DFT results

HSE06 gives Ga$_6$Si$_5$ (R-3c, No. 167) (keeping the Al$_6$Si$_5$ lattice) a lowest zone-centre optic mode frequency (negative when imaginary) of 52.51 cm⁻¹.

MACE-MPA-0 (machine-learned potential) gives Zr$_3$N (R-3c, No. 167) an E$_f$ of -0.94 eV/atom.

HSEsol gives Cu3Ir (I4/mmm) a near-Fermi-level density of states (DOS, window half-width ≈ 0.2 eV) of 0.253 states/eV per atom and a mean Fermi speed of 3.215 10⁵ m/s.

PBEsol gives Zr$_2$Al (I4/mcm, No. 140) (keeping the Zr$_2$Si lattice) (remark: without LO-TO splitting) an ω$_{max}$(Γ) of 411 cm⁻¹.

LDA predicts that InAl2N3 (P3m1) (-1.5% uniaxial strain along [0001]) has a calculated direct band gap of 1.373 eV.

When unstrained SrZrO3 (Pnma) is measured, the volume is 13.79 Å³/atom (diffraction). r2SCAN+D3(BJ)-ATM+SOC gives orthorhombic strontium zirconium trioxide (Pnma, No. 62) ((001) biaxial strain, ε = +2%) a cell volume per atom of 14.1 A^3/atom.

HSE06 predicts that HgN$_2$ (C2/m, No. 12) has a calculated E$_g$ of 0.93 eV.

HISS predicts that La$_4$S$_4$TeSe (C2/m, No. 12) has a transverse elastic wave velocity in the polycrystal of 1.976 km/s and an elastic Debye temperature θ$_D$ of 202.9 K.

LDA predicts that MgMo2S4 (Fd-3m) has a near-Fermi-level density of states (DOS, window half-width ≈ 0.4 eV) of 1.039 states/eV per atom.

r2SCAN predicts that LiO (P-6m2) (at 4 GPa) (remark: doubtful) has a directionally averaged lattice thermal conductivity κ$_L$ at room temperature of 10.44 W/mK, a c-axis κ$_{lat}$ at room temperature of 12.81 W/mK and a direction-averaged lattice contribution to the thermal conductivity at room temperature with every element isotopically pure of 10.54 W/mK.

When CuTlSe2 (I-42d) is measured, the volume is 24.81 Å³/atom (diffraction). B1WC gives chalcopyrite CuTlSe$_2$ a cell volume per atom of 24.8 A^3/atom.

r2SCAN predicts that CsSiS3 (P-1) (on the lattice of CsSiSe3) (remark: without LO-TO splitting) has an ω$_{max}$(Γ) of 655 cm⁻¹.

r2SCAN predicts that BaAg3Ga (I4mm) has a density ρ of 7.312 g/cc, an average nearest-neighbor distance ⟨d$_{NN}$⟩ of 2.794 Å, a lattice parameter a of 4.885 Å, a cell parameter along the c axis of 10.10 Å and a mean Ag–neighbor distance (4 nearest neighbors) of 2.751 Å.

vdW-DF-cx gives B2 rhodium aluminide (Pm-3m, No. 221) (+2% strain applied along the [110] axis) a cell volume per atom of 13.5 A^3/atom.

PBEsol predicts that Cd$_4$MgZnSe$_5$Te (Cm, No. 8) ((001) biaxial strain, ε = -1%) has a lowest zone-centre optic mode frequency (negative when imaginary) of 31.79 cm⁻¹.

PET-OMat-S (machine-learned potential) predicts that Pb$_2$Si (I-4m2, No. 119) has a G$_{VRH}$ of 10.54 GPa, a modulus of elasticity (Hill average) of 28.78 GPa, an elastic stiffness c11 of 53.13 GPa, an elastic stiffness c12 of 24.26 GPa, an elastic stiffness c13 of 29.81 GPa and an elastic stiffness c33 of 47.85 GPa.

MACE-MPA-0 (machine-learned potential) predicts that cubic rhenium(VI) oxide (+0.5% strain applied along the [111] axis) has an E(ε) − E(0) of 0.176 meV atom⁻¹ and a uniaxial stress (tension positive) of 0.834 GPa.

r2SCANh predicts that KRhSe$_2$ (R3m, No. 160) has a calculated E$_g$ of 1.69 eV.

HSE06 predicts that MgY$_3$N (Pm-3m, No. 221) (+3% biaxial strain in (001), no Poisson relaxation) (remark: without LO-TO splitting) has an ω$_{max}$(Γ) of 310 cm⁻¹.

Stillinger-Weber (force field) gives CdHg$_3$Zn$_4$Te$_8$ (P3m1, No. 156) a cell volume per atom of 30.9 A^3/atom.

rVV10 predicts that Li2TiI6 (R-3) has a cell volume per atom of 32.4 A^3/atom.

Stillinger-Weber (force field) predicts that ZnHgTe2 (P3m1) (+1.5% biaxial strain in the (11-20) plane) has an E(ε) − E(0) of 3.134 meV atom⁻¹ and a mean in-plane stress σ$_∥$ (positive = tensile) of 1.073 GPa.

PBEsol+D3 gives C$_3$BrN (P2$_1$/m, No. 11) (at p = 3 GPa) a lowest zone-centre optic mode frequency (negative when imaginary) of 65.34 cm⁻¹.

PBEsol predicts that Ga$_6$AlN$_7$ (I-4m2, No. 119) has an electron effective mass m* of 0.18 m_e.